Simulation summary

[vdW-DF-C09] MgSc2ZrO6 (magnesium scandium zirconium oxide) in R3 (remark: doubtful: it includes the strain energy of another functional's geometry): formation enthalpy = -3.72 eV atom⁻¹
[DD-r2SCANH] tungsten telluride (WTe2) in R3m: theoretical band-gap energy = 1.36 eV; vs measured: WTe2 (Pmn21): band gap 0.07 eV (nanostructure, 1 layer, micro-focus laser ARPES at 30-40 K)
[HSE06 hybrid DFT] CdZnSn2O6 in R3: mean atomic volume = 12.2 Å³/atom
[DFT-LDA] Ca2MgNBi in P4/mmm: Hill-averaged shear modulus G_H = 56.52 GPa, VRH-averaged elastic modulus E = 133.7 GPa, C11 = 144.3 GPa, C12 = 18.90 GPa, C13 = 42.36 GPa, C33 = 138.2 GPa
[DFT-LDA] TiCo2Ge (titanium cobalt germanide) in Fm-3m, (110) in-plane biaxial strain of -1% (remark: doubtful): ΔE vs. the undeformed cell = 2.680 meV/atom, half-trace of the in-plane stress tensor (compression negative) = -3.600 GPa
[r2SCAN+SOC] Ga2In2Mg4SrBa in Amm2: mean atomic volume = 26.9 Å³/atom
[DFT (PBEsol)] thortveitite (scandium disilicate) in C2/m: Hill-averaged shear modulus G_H = 72.49 GPa, VRH-averaged elastic modulus E = 190.0 GPa, Poisson's ratio from the Hill-averaged bulk and shear moduli = 0.311, isotropic aggregate V_P = 8.828 km/s, transverse sound velocity v_t of the polycrystalline aggregate = 4.626 km/s, Debye characteristic temperature from elastic data = 682.5 K; vs measured: Young's modulus 229 GPa (beta (type C), ceramic, 300 K, nanoindentation)
[LAK] Ga2AsN in P-4m2: theoretical band-gap energy = 0.00 eV